{"compound": "polar corundum GaFeO3", "method": "r2SCAN", "calculated electronic band gap [eV]": 1.81, "lab value": "GaFeO3 (rhombohedral, R3c): band gap = 2.26 eV (film, nanostructure, UV-vis absorption)"}
{"compound": "cubic SrSiF6", "space_group": "No. 225", "method": "r2SCAN", "calculated electronic band gap [eV]": 7.97}
{"compound": "orthorhombic Sn3KAs3", "space_group": "No. 62", "method": "HSE06", "calculated electronic band gap [eV]": 0.87}
{"compound": "trigonal Pb2GeTeSe2", "space_group": "No. 156", "method": "HSE06", "calculated electronic band gap [eV]": 0.89}
{"compound": "tetragonal Ga2GeTe", "space_group": "No. 122", "method": "GW (G₀W₀@r²SCAN)", "calculated electronic band gap [eV]": 1.18}
{"compound": "ScGeSe3", "space_group": "R-3", "method": "r2SCAN", "calculated electronic band gap [eV]": 1.41}
{"compound": "orthorhombic InSrI3", "space_group": "No. 63", "method": "HSE06", "calculated electronic band gap [eV]": 3.49}
{"compound": "monoclinic V3ScO9", "space_group": "No. 15", "method": "r2SCAN", "calculated electronic band gap [eV]": 2.97}
{"compound": "KIO2F2", "space_group": "Pca21", "method": "HSE06", "calculated electronic band gap [eV]": 5.71}
{"compound": "Bi8S3", "space_group": "R-3m", "method": "HSE06", "calculated electronic band gap [eV]": 0.00}
{"compound": "1T-CrTe2", "space_group": "P-3m1", "method": "r²SCAN+rVV10", "calculated electronic band gap [eV]": 0.00}
{"compound": "orthorhombic VPrO3", "method": "r2SCAN", "remark": "4f levels left out", "calculated electronic band gap [eV]": 0.68}